Benchmark for Li2CdPb (Fm-3m)

Volume
- calculated, DFT (PBE): 20.14 Å³/atom
- calculated, MACE-MPA-0 (machine-learned potential): 20.49 Å³/atom
- calculated, PBE+D3: 19.41 Å³/atom
- calculated, DFT (LDA): 18.03 Å³/atom
- calculated, DFT (PBEsol): 19.1 Å³/atom
- calculated, revPBE: 20.93 Å³/atom
- calculated, PET-MAD-S 1.6 (machine-learned potential): 19.59 Å³/atom
- calculated, PET-OMat-S (machine-learned potential): 20.18 Å³/atom
- calculated, DFT (r2SCAN): 19.66 Å³/atom
- measured: 18.71 Å³/atom (diffraction)

Lattice constant a
- calculated, DFT (r2SCAN): 6.795 Å
- calculated, DFT (PBE): 6.856 Å
- calculated, DFT (PBEsol): 6.736 Å
- measured: 6.69 Å (diffraction)